Simulation summary

PBEsol run on AlIn2Cu3 (space group P6/mmm) finished: net magnetic moment μ = 0.00 μ_B/atom
r²SCAN run on Cd(HCO2)2 (space group Pnnm) finished: high-frequency dielectric constant = 2.66, minimum optical phonon frequency at q = 0 = -113 cm^-1, highest zone-centre phonon wavenumber with the longitudinal-optical (LO) correction = 3047 cm^-1
r²SCAN run on ThBiN (space group P4/nmm), wavelength: 1064, thickness: 10 finished: minimum ħω_p over polarizations = 1.13 eV, reflectance at 1064 nm = 72 %, plasmonic quality factor −ε_1/ε_2 at 1064 nm = 6.50, L* = 74, a* (+ red, − green) = 3, b* color value (+ yellow, − blue) = 12
PBE run on L12 Co3Ti finished: V/N = 11.7 Å³/atom [measured: volume 11.80 Å³/atom (diffraction)]
isotropic Eliashberg theory in r2SCAN run on ScTiMo2C4 (space group P-3m1) finished: isotropic Migdal–Eliashberg critical temperature = 36.4 K
r²SCAN run on InTl2Sr (space group P4/mmm), species: O2 finished: energy released on O2 uptake = 9.22 eV per molecule, first-step O2 uptake by mass = 1.3 %
vdW-DF3-opt2 run on Ga9As7S2Cl2 (space group Cmc21) finished: crystallographic density D_x = 4.45 g cm⁻³, energy relative to competing phases = 25 meV/atom
r²SCAN run on CrSr3N3 (space group P63/m) finished: energy width of the hyperbolic regime = 0.23 eV, chroma C* = 7, L* = 59, a* (+ red, − green) = -5, b* color value (+ yellow, − blue) = 5, α_sol (flat surface) = 76 %